Computed values

| formula | space group | system | experiment | method | volume [Å³/atom] |
|---|---|---|---|---|---|
| C18H10Cl2N2 | P21/c | - | volume 10.05 Å³/atom (113 K, diffraction) | r2SCAN+D3(BJ) | 10 |
| VCo | Pm-3m | +1.5% uniaxial strain along [111] | - | MEAM (force field) | 11 |
| W3MoSi8 | Cmmm | +3.6% biaxial strain in the (010) plane | - | r²SCAN | 14 |
| LaNSi2Zn2 | P4/mmm, no. 123 | - | - | GGA-PBEsol | 16 |
| Pt3Sn | Fm-3m, no. 225 | - | Pt3Sn (Pm-3m): volume 16.00 Å³/atom (diffraction) | r²SCAN | 17 |
| Al5As2BNP3 | Pm, no. 6 | - | - | HSE06 | 18 |
| YRu | Pm-3m | -0.75% uniaxial strain along [111] | - | GGA-PBEsol | 19 |
| BaSe3W | Pm-3m, no. 221 | - | - | GGA-PBEsol | 25 |